First-principles data

## β-silicon nitride, uniaxial strain ∥ [0001]: +2%
r2SCAN meta-GGA results
E_strained − E_unstrained: 6.595 meV atom⁻¹
axial stress under uniaxial loading (tensile positive): 10.04 GPa

## Ti2Au2In3Ga (space group #69)
r2SCAN+SOC results
near-Fermi-level density of states (DOS, window half-width ≈ 0.4 eV): 0.508 states/eV per atom
energy relative to the composition-weighted average of TiAuIn2 and TiAuGa2 in their P4/mmm forms: 26.31 meV atom⁻¹

## Ga2SeTe2 (space group #44), +2% biaxial strain parallel to (001)
r2SCAN meta-GGA results
E_strained − E_unstrained: 4.764 meV atom⁻¹
⟨σ_∥⟩ (tension positive): 1.216 GPa

## BiSbAlS4Br (space group #8), -2.4% biaxial strain parallel to (001)
r2SCAN+D3(BJ) results
remark: without LO-TO splitting
maximum zone-center phonon frequency (no LO-TO splitting): 359 cm-1

## SrMg2SbBi (space group P3m1)
MS-B86bl results
calculated lowest direct band-gap energy E_dir: 1.039 eV

## Pt3Cd2Cu (space group #164)
GGA-PBEsol results
remark: without LO-TO splitting
maximum zone-center phonon frequency (no LO-TO splitting): 242 cm-1

## Au3Zn (space group #139)
vdW-DF-C09 results
average volume per atom: 16.3 Å³ per atom
lab value: Au3Zn (Cmce): volume 16.26 Å³/atom (diffraction)

## Cu5Bi (space group #12)
PET-MAD-S 1.6 (machine-learned potential) results
remark: without LO-TO splitting
maximum zone-center phonon frequency (no LO-TO splitting): 204 cm-1

## W2N (space group P63/mmc), +1.6% biaxial strain in the (0001) plane, other dimensions held
HSE06 hybrid DFT results
minimum optical phonon frequency ω_min at the Γ point (imaginary modes negative): 38.13 cm-1

## NbVMo2 (space group #216)
PET-OMAD-S (machine-learned potential) results
aggregate compressional wave velocity V_P: 5.591 km/s
S-wave velocity of the polycrystalline material: 2.527 km/s
θ_D^el: 342.4 K

## K2NaBi (space group #216), in the unit cell of K2NaSb
PBE0-1/3 results
calculated bandgap energy: 1.79 eV

## Ag2InGaSeTe3 (space group #1), at 6 GPa
r2SCAN meta-GGA results
minimum optical phonon frequency ω_min at the Γ point (imaginary modes negative): 19.79 cm-1

## Ti2S (space group #194), in the unit cell of Hf2S
GGA-PBEsol results
near-Fermi-level density of states (DOS, window half-width ≈ 0.2 eV): 0.951 states/eV per atom

## K3NaMoWO8 (space group P3m1), +1% uniaxial strain along [11-20], other dimensions held
SCAN0 results
remark: doubtful: the cells may differ in a second way, such as a distortion that only some of them made, so their differences needn't come from the stated change
calculated bandgap energy: 7.33 eV

## TlScF6 (space group R-3), at 15 GPa
MACE-MPA-0 (machine-learned potential) results
remark: without LO-TO splitting
maximum zone-center phonon frequency (no LO-TO splitting): 601 cm-1

## Sr2CdIn3 (space group #8)
r2SCAN+SOC results
near-Fermi-level density of states (DOS, window half-width ≈ 0.2 eV): 0.336 states/eV per atom